Compound, Space group, System, Method, Remark, Result, experiment
S4 Si1 Ti1, P-4m2, -, LDA, -, hole mass (harmonic mean over directions) 0.964 m_e; shear modulus (Hill average) 17.85 GPa; Young's modulus (Hill average) 45.90 GPa; elastic constant C11 133.6 GPa; elastic constant C12 0.76 GPa, -
S6 Sc1 Ti2 Tl1, Pmm2, -, PET-OMat-S (machine-learned potential), -, volume 22.5 Å³/atom, -
Na3 O13 V6, C2/m, -, PBE+U, -, formation energy -2.38 eV/atom, -
CdCrTe2, Cm, -, GGA-PBE, not the ground state, volume 33.3 Å³/atom, -
In2GaN3, P3m1, -, MACE-MPA-0 (machine-learned potential), -, bulk modulus 122 GPa, -
RbOs2O6 beta-pyrochlore, -, "under uniaxial strain of +3% in the [001] direction, other dimensions fixed", GGA-PBEsol, -, mean distance to the nearest neighbour 2.059 Å; shortest distance from Os to its first shell of neighbours 1.911 Å; longest distance from Os to its first shell of neighbours 1.932 Å, -
ZrSiO4, Fmmm, -, GGA-PBEsol, -, electron effective mass 0.98 m_e, -
Se, P3121, +1% uniaxial strain along [11-20], PBE+D3(BJ), -, lattice constant a 4.061 Å; lattice constant c 5.126 Å; density 5.339 g/cm³; mean distance to the nearest neighbour 2.442 Å; shortest distance from Se to its first shell of neighbours 2.442 Å; longest distance from Se to its first shell of neighbours 2.445 Å, "unstrained Se (grey, P3121): density = 4.82 g/cm³ (293 K); unstrained Se (hexagonal, P3121): a = 4.36 Å (298 K)"
antifluorite Na2Se, -, "under uniaxial strain of +2% in the [001] direction, other dimensions fixed", LDA, -, "energy relative to the unstrained cell 1.560 meV/atom; uniaxial stress, positive in tension 1.007 GPa", -
C1 N3 Ti4, C2/m, +0.75% (001) biaxial strain, r²SCAN, -, "density of states within about 0.2 eV of the Fermi level 0.368 states/eV per atom; energy relative to the unstrained cell 1.926 meV/atom; mean in-plane stress, positive in tension 4.604 GPa", -
C2 Hf1 Nb1, Pmmm, -, GGA-PBE, -, volume 11.9 Å³/atom, -
Ga1 Te1, -, two-dimensional crystal, GGA-PBE, -, mean distance to the nearest neighbour 2.589 Å; height between the outermost atoms 5.014 Å; lattice constant a 4.138 Å; mean distance from the Te site to its 3 nearest neighbours 2.707 Å, -
ordered GaTe0.5Se0.5, R3m, -1% (0001) biaxial strain, PBE+D3(BJ), -, lowest optical phonon at the zone centre (negative if imaginary) 50.53 cm⁻¹, -
zinc-blende CdS, -, +1.5% [001] uniaxial strain, Stillinger-Weber (force field), -, "energy relative to the unstrained cell 1.534 meV/atom; uniaxial stress, positive in tension 1.324 GPa", -
wurtzite CdTe, -, +3% (0001) biaxial strain, Stillinger-Weber (force field), -, volume 35.8 Å³/atom, unstrained CdTe (F-43m): volume = 34.01 Å³/atom (diffraction)
Ni7 Pt1 Si8, Cm, +3% [010] uniaxial strain, GFN1-xTB (tight binding), doubtful: it relaxed to a cell whose proportions differ from the given one's by over 8%, volume 14.4 Å³/atom, -
Ge2 Mg1 O6 Zn1, R3, -, rigid-ion Morse (force field), -, volume 9.8 Å³/atom, -
Ag, Fm-3m, under 5 GPa, r²SCAN, -, calculated band gap 0.00 eV, "Ag (Fm-3m) at ambient pressure: band gap = 0 eV (a metal, no gap)"
C2 Ge1 Si2 Sn1, P3m1, +1.6% [11-20] uniaxial strain, GGA-PBEsol, -, mean transverse strain -0.399 %, -
Ba1 O6 Pb1 Zr2, Pmm2, +1.6% [001] uniaxial strain, GGA-PBE, -, "energy relative to the unstrained cell 1.507 meV/atom; uniaxial stress, positive in tension 1.766 GPa", -
Lu1 O4 Ta1, P-4m2, under 4.5 GPa, GW (G₀W₀@PBE), "doubtful: the step to a band edge, which was taken from another method's bands, may not hold here", calculated band gap 2.15 eV, -
C1 Hf1 N1 Ti1, P4/mmm, -, GGA-PBEsol, -, volume 10.8 Å³/atom, -
B1 Fe3 Ga1, Pm-3m, -, WC, -, density of states within about 0.2 eV of the Fermi level 0.769 states/eV per atom; spin polarisation near the Fermi level -66.56 %; largest spin moment on one atom 1.420 μB, -
Co2 Hf1 Si2, I4/mmm, +1.6% (001) biaxial strain, GGA-PBE, -, volume 13.6 Å³/atom, -